crystal	space group	system	theory	remark	result	experimental value
monoclinic Nd$_5$ThSb$_6$	C2/m	-	DFT-r2SCAN	-	electron-phonon resistivity at 300 K 24.2 uOhm cm	-
orthorhombic NiSO$_4$	Pnma	temperature: 300	Boltzmann equation in the hybrid HSE06	without scattering by spins	orientationally averaged κ$_{ph}$ at T = 300 K from the BTE with HSE06 force constants 2.26 W m-1 K-1; min. principal κ$_L$ (300 K, BTE, HSE06) 1.90 W m-1 K-1; ratio of largest to smallest principal lattice thermal conductivity at 300 K from the phonon Boltzmann equation at the HSE06 level 1.49	-
rhombohedral CdAlSbS	R3m	-	perturbation theory (r²SCAN)	-	electronic relative permittivity ε$_{el}$ provided to AMSET 7.6	-
orthorhombic InS	-	-	HSEsol	-	calculated bandgap 2.04 eV	band gap 1.9 eV (single crystal, 300 K, optical measurements)